DFT results

Task: estimate the PBEsol result for FeB-type manganese monoboride (uniaxial strain ε = +1.5% along [010]).
Answer: volume per atom 8.1 Å3/atom
In the lab, unstrained MnB (Pnma) shows a volume of 8.59 Å³/atom (300 K, diffraction).

Q: What does r2SCAN+D3(BJ) give for Zr4S5Se2Te (#156) (external pressure of 4 GPa)?
A: The volume per atom is 22.2 Å3/atom.

Q: What does rev-vdW-DF2 give for HfMoSn2Se8 (C2/m) (-1.5% biaxial strain in the (010) plane)?
A: The volume per atom is 24.2 Å3/atom.

Task: estimate the MACE-MPA-0 (machine-learned potential) result for IrNi7 (Fm-3m).
Answer: volume per atom 11.5 Å3/atom

Q: What does HSE06 give for KMgAsO4 (#82)?
A: The volume per atom is 17.8 Å3/atom.

Task: estimate the PBEsol result for TiMnPt2 (#123).
Answer: volume per atom 14.2 Å3/atom

Q: What does PBEsol give for Nb6MnTl (#200)?
A: The volume per atom is 17.1 Å3/atom.

Q: What does PBEsol give for LaPt4Ag (#216)?
A: The volume per atom is 18.1 Å3/atom.